Calculated properties

| Formula | Space group | System | Method | Remark | Result | experiment |
|---|---|---|---|---|---|---|
| Zn₅Se₄Te | I4/mmm | - | MACE-MPA-0 (machine-learned potential) | - | elastic stiffness coefficient c44 33.59 GPa; Poisson's ratio (Voigt–Reuss–Hill average) 0.278; polycrystalline P-wave velocity 4.123 km/s; polycrystalline transverse sound velocity 2.287 km/s; Debye characteristic temperature from elastic data 278.3 K | - |
| V-Mn-Co compound VMnCo₆ | P6̄m2 | - | PET-OMat-S (machine-learned potential) | - | elastic stiffness coefficient c44 105.1 GPa; Poisson's ratio (Voigt–Reuss–Hill average) 0.199; polycrystalline P-wave velocity 6.113 km/s; polycrystalline transverse sound velocity 3.746 km/s; Debye characteristic temperature from elastic data 559.9 K | - |
| magnesium tin oxide MgSn₃O₄ | I4mm | - | SevenNet-0+D3(BJ) (machine-learned potential) | - | elastic stiffness coefficient c44 2.06 GPa; Poisson's ratio (Voigt–Reuss–Hill average) 0.331 | - |
| Hf-Pd-Al compound HfPd₄Al₃ | R3̄m | - | PET-OMAD-S (machine-learned potential) | - | elastic stiffness coefficient c44 44.00 GPa; Poisson's ratio (Voigt–Reuss–Hill average) 0.369; polycrystalline P-wave velocity 4.782 km/s; polycrystalline transverse sound velocity 2.177 km/s; Debye characteristic temperature from elastic data 295.6 K | - |
| Nb-Co-Ni-Ta compound Nb₂Co₈NiTa | P3m1 | - | SevenNet-0 (machine-learned potential) | - | elastic stiffness coefficient c44 33.23 GPa; Poisson's ratio (Voigt–Reuss–Hill average) 0.400; polycrystalline P-wave velocity 5.252 km/s; polycrystalline transverse sound velocity 2.141 km/s; Debye characteristic temperature from elastic data 312.7 K | - |
| In5PAs4 | R-3m | - | PET-OMAD-S (machine-learned potential) | - | elastic stiffness coefficient c44 46.56 GPa; Poisson's ratio (Voigt–Reuss–Hill average) 0.323; polycrystalline P-wave velocity 3.915 km/s; polycrystalline transverse sound velocity 2.000 km/s; Debye characteristic temperature from elastic data 237.5 K | - |
| In₅Ga₃N₄As₄ | R3m | - | PET-MAD-S 1.6 (machine-learned potential) | - | elastic stiffness coefficient c44 32.91 GPa; Poisson's ratio (Voigt–Reuss–Hill average) 0.319; theoretical Vickers hardness (Hv, empirical model) 5.393 GPa; polycrystalline P-wave velocity 4.717 km/s; polycrystalline transverse sound velocity 2.432 km/s; Debye characteristic temperature from elastic data 300.8 K | - |
| Ag-Cu compound Ag₅Cu₃ | I4mm | - | EAM (force field) | - | elastic stiffness coefficient c44 57.21 GPa; Poisson's ratio (Voigt–Reuss–Hill average) 0.357; polycrystalline P-wave velocity 4.274 km/s; polycrystalline transverse sound velocity 2.014 km/s; Debye characteristic temperature from elastic data 272.9 K | - |
| cesium chloride CsCl₃ | R3̄m | - | PBEsol | - | elastic stiffness coefficient c44 -0.80 GPa | - |
| Ir-Rh-Pb compound IrRhPb₄ | P4/mmm | - | PET-OMat-S (machine-learned potential) | - | elastic stiffness coefficient c44 3.64 GPa; Poisson's ratio (Voigt–Reuss–Hill average) 0.452; polycrystalline P-wave velocity 2.757 km/s; polycrystalline transverse sound velocity 0.816 km/s; Debye characteristic temperature from elastic data 94.49 K | - |
| ZnHg₃STe₃ | R3m | - | SevenNet-0 (machine-learned potential) | - | elastic stiffness coefficient c44 7.92 GPa; Poisson's ratio (Voigt–Reuss–Hill average) 0.390; polycrystalline P-wave velocity 2.646 km/s; polycrystalline transverse sound velocity 1.125 km/s; Debye characteristic temperature from elastic data 118.6 K | - |
| barium nickel silver silicide Ba₂NiAg₃Si₂ | P3m1 | cell parameters taken from Ba₂NiCu₃Si₂ | MACE-MPA-0 (machine-learned potential) | - | elastic stiffness coefficient c44 21.23 GPa; Poisson's ratio (Voigt–Reuss–Hill average) 0.364; polycrystalline P-wave velocity 4.180 km/s; polycrystalline transverse sound velocity 1.931 km/s; Debye characteristic temperature from elastic data 232.1 K | - |
| Co2Pt2Ni3 | R-3m | - | EAM (force field) | - | elastic stiffness coefficient c44 56.10 GPa; Poisson's ratio (Voigt–Reuss–Hill average) 0.353; polycrystalline P-wave velocity 4.406 km/s; polycrystalline transverse sound velocity 2.098 km/s; Debye characteristic temperature from elastic data 306.5 K | - |
| titanium cobalt silicide TiCo₂Si₆ | P3̄m1 | - | PET-OMat-S (machine-learned potential) | - | elastic stiffness coefficient c44 99.45 GPa; Poisson's ratio (Voigt–Reuss–Hill average) 0.304; polycrystalline P-wave velocity 7.164 km/s; polycrystalline transverse sound velocity 3.803 km/s; Debye characteristic temperature from elastic data 523.2 K | - |
| full-Heusler HfNi₂Sn | Fm3̄m | - | LDA | - | elastic stiffness coefficient c44 85.69 GPa; Poisson's ratio (Voigt–Reuss–Hill average) 0.361; polycrystalline P-wave velocity 4.681 km/s; polycrystalline transverse sound velocity 2.183 km/s; Debye characteristic temperature from elastic data 300.5 K | Debye temperature = 280 K (calorimetric, low-temperature specific heat) |
| Ti-Mg compound Ti₂Mg₅ | R3̄m | - | EAM (force field) | - | elastic stiffness coefficient c44 15.80 GPa; Poisson's ratio (Voigt–Reuss–Hill average) 0.323; polycrystalline P-wave velocity 5.726 km/s; polycrystalline transverse sound velocity 2.929 km/s; Debye characteristic temperature from elastic data 353.2 K | - |
| hafnium iron nitride Hf₂FeN | R3̄m | - | MACE-MPA-0 (machine-learned potential) | - | elastic stiffness coefficient c44 52.61 GPa; Poisson's ratio (Voigt–Reuss–Hill average) 0.299; polycrystalline P-wave velocity 4.016 km/s; polycrystalline transverse sound velocity 2.149 km/s; Debye characteristic temperature from elastic data 295.4 K | - |
| ScVB₂O₆ | R3̄ | - | PET-OMat-S (machine-learned potential) | - | elastic stiffness coefficient c44 69.95 GPa; Poisson's ratio (Voigt–Reuss–Hill average) 0.296; polycrystalline P-wave velocity 8.689 km/s; polycrystalline transverse sound velocity 4.676 km/s; Debye characteristic temperature from elastic data 724.9 K | - |
| Ti₄GaC₂S | P6̄m2 | - | MACE-MPA-0 (machine-learned potential) | - | elastic stiffness coefficient c44 114.4 GPa; Poisson's ratio (Voigt–Reuss–Hill average) 0.218; polycrystalline P-wave velocity 7.795 km/s; polycrystalline transverse sound velocity 4.682 km/s; Debye characteristic temperature from elastic data 654.1 K | - |
| molybdenum niobium vanadium carbide MoNbV₂C₃ | R3m | - | MACE-MPA-0 (machine-learned potential) | - | elastic stiffness coefficient c44 89.76 GPa; Poisson's ratio (Voigt–Reuss–Hill average) 0.331; polycrystalline P-wave velocity 7.843 km/s; polycrystalline transverse sound velocity 3.939 km/s; Debye characteristic temperature from elastic data 592.5 K | - |
| Sc-Ag-Hg-Al compound Sc₄Ag₂HgAl | R3̄m | - | HSE06 | doubtful: differences from other cells or methods may come from unequal k-meshes, smearings or other settings | elastic stiffness coefficient c44 32.90 GPa | - |
| Mo₄AlGeC₂ | P6̄m2 | - | PET-OMat-S (machine-learned potential) | - | elastic stiffness coefficient c44 109.1 GPa; Poisson's ratio (Voigt–Reuss–Hill average) 0.315; polycrystalline P-wave velocity 6.210 km/s; polycrystalline transverse sound velocity 3.227 km/s; Debye characteristic temperature from elastic data 452.7 K | - |
| Fe-Rh-In compound FeRh₄In₅ | P4/mmm | - | MACE-MPA-0 (machine-learned potential) | - | elastic stiffness coefficient c44 73.95 GPa; Poisson's ratio (Voigt–Reuss–Hill average) 0.353; polycrystalline P-wave velocity 4.281 km/s; polycrystalline transverse sound velocity 2.039 km/s; Debye characteristic temperature from elastic data 266.2 K | - |
| rock-salt GaTe | Fm3̄m | - | PBEsol | - | elastic stiffness coefficient c44 16.23 GPa; Poisson's ratio (Voigt–Reuss–Hill average) 0.320; polycrystalline P-wave velocity 3.600 km/s; polycrystalline transverse sound velocity 1.851 km/s; Debye characteristic temperature from elastic data 212.7 K | GaTe (monoclinic, C2/m): Debye temperature = 158 K |